Calculations on ZrSSe in C2/m (on the lattice of SnSSe) with LDA (remark: doubtful) yield a m_e* of 0.51 m0.
With PBE+U, we obtain for CuSeO4 (cupric selenate) in Cmcm a max. atomic spin moment m_s of 0.726 Bohr magnetons. Measurements on CuSeO4 (Pnma) find an ordered moment of 0.9 μB (for Cu, give or take 0.1, at 7.2 K, by neutron diffraction, on a powder).
Calculations on SrCa2F6 in P-3m1 with SevenNet-l3i5 (machine-learned potential) yield an enthalpy of formation of -3.97 eV per atom.
With PBE+SOC, we obtain for TiRhPdSn in F-43m (at 15 GPa) an average DOS within approximately ±0.2 eV of the Fermi level of 0.824 states/eV per atom and a mean Fermi velocity ⟨v_F⟩ of 2.534 10⁵ m/s.
Calculations on beta-lithium beryllium silicate with GGA-PBEsol yield an enthalpy of formation of -2.70 eV per atom.
With GGA-PBEsol, we obtain for ScInN2 in P4/mmm a m_e* of 0.11 m0.
With PBE+D3(BJ), we obtain for MoWS2Se2 in P-6m2 a volume per atom of 18.5 Å3/atom.
With r²SCAN, we obtain for Pb2HfTiO6 in Fm-3m a hole effective mass (harmonic mean over directions) of 0.474 m0.
With r²SCAN, we obtain for Ca2TiSnO6 in P4mm a volume per atom of 12.5 Å3/atom.
Calculations on YPbPS in P4/mmm (-1.5% biaxial strain in the (001) plane) with GGA-PBE yield an E_strain of 7.090 meV/atom and an average in-plane stress (tensile positive) of -3.136 GPa.
With GGA-PBE, we obtain for Sc2GaAlO6 in Cm (remark: doubtful) a hole effective mass (harmonic mean over directions) of 2.536 m0.
With MACE-MPA-0 (machine-learned potential), we obtain for Co2Ni in P4/nmm a volume per atom of 10.9 Å3/atom.